DFT results

AgZnNbO$_4$ in C2, ordered C2 structure by hybrid DFT (HSE06) -> computed band-gap energy 2.66 eV
C$_{20}$H$_{16}$Br$_2$ in P$\bar{1}$, -1.6% (001) biaxial strain by HSE06+D3 -> unit-cell edge length a 4.387 Å, b lattice parameter 7.358 Å, c-axis lattice parameter 12.61 Å, mass per unit volume 1.745 g/cm^3, average nearest-neighbor distance 1.179 Å, shortest bond length from H to its first coordination sphere 1.082 Å
ScCr$_4$C$_4$ in I4/m, 4 GPa by DFT (r2SCAN) -> volume per atom 10.1 A^3/atom
NaLiMoO$_4$ in I$\bar{4}$ by RPA@r2SCAN -> formation enthalpy -2.11 eV per atom
indium(I) selenide (In$_2$Se) in P$\bar{3}$m1 by hybrid DFT (HSE06) (remark: doubtful) -> avg. Fermi velocity v$_F$ 9.231 10⁵ m/s
h-ditungsten trinitride by HSE06+D3(BJ) -> computed band-gap energy 0.00 eV
Fe5CoNi in R3m, +4.5% biaxial strain in the (10-10) plane by PBEsol+DMFT (remark: doubtful: the cells may differ in a second way, such as a distortion that only some of them made, so their differences needn't come from the stated change) -> largest persistent d-electron local moment in the paramagnet 1.549 μ_B
K4NiPdSe4 in C2/m by hybrid DFT (HSE06) -> volume per atom 26.7 A^3/atom
Heusler Co$_2$MnGa in Fm$\bar{3}$m by SevenNet-l3i5 (machine-learned potential) -> Debye temperature (elastic) 364.8 K; vs observed: Debye temperature 360 K (L21 full Heusler, single crystal, calorimetric, specific heat)
SnHg$_3$Se$_4$ in I$\bar{4}$2m by DFT (r2SCAN) (remark: doubtful: the gap is so narrow that the bands may be inverted) -> m$_h$* (harmonic average over directions) 0.722 m_e
Si$_2$HCl$_5$ in P2$_1$/c, 1 GPa by HSE06+D3(BJ) -> computed E$_g$^dir 5.965 eV, m$_h$* (harmonic average over directions) 2.436 m_e
Sn$_3$GeO$_8$ in Immm, -0.8% (001) biaxial strain by hybrid DFT (HSE06) -> volume per atom 11.2 A^3/atom
VMn$_3$Se$_6$ in R$\bar{3}$, +0.8% (0001) biaxial strain by DFT (r2SCAN) -> electronic density of states near the Fermi level (within about 0.2 eV) 0.486 states/eV per atom, spin polarisation near the Fermi level 99.94 %, largest local spin magnetic moment μ$_{spin}$ 4.153 μ_B, strain energy per atom 0.762 meV per atom, average in-plane stress (tensile positive) 0.767 GPa
Ag$_8$In$_3$Sn in R3m, +3% uniaxial deformation along [0001] by DFT (r2SCAN) -> mean transverse strain ε$_{trans}$ -0.847 %
Ga4In3N7 in R3m by hybrid DFT (HSE06) -> computed E$_g$^dir 1.294 eV, modulus of rigidity (Hill average) 80.19 GPa, VRH-averaged elastic modulus E 207.5 GPa, elastic stiffness coefficient c$_{11}$ 291.9 GPa, elastic stiffness coefficient c$_{12}$ 106.8 GPa, elastic stiffness coefficient c$_{13}$ 90.26 GPa
CdHg$_2$ZnTe$_4$ in R3m by DFT (PBEsol) -> formation enthalpy -0.25 eV per atom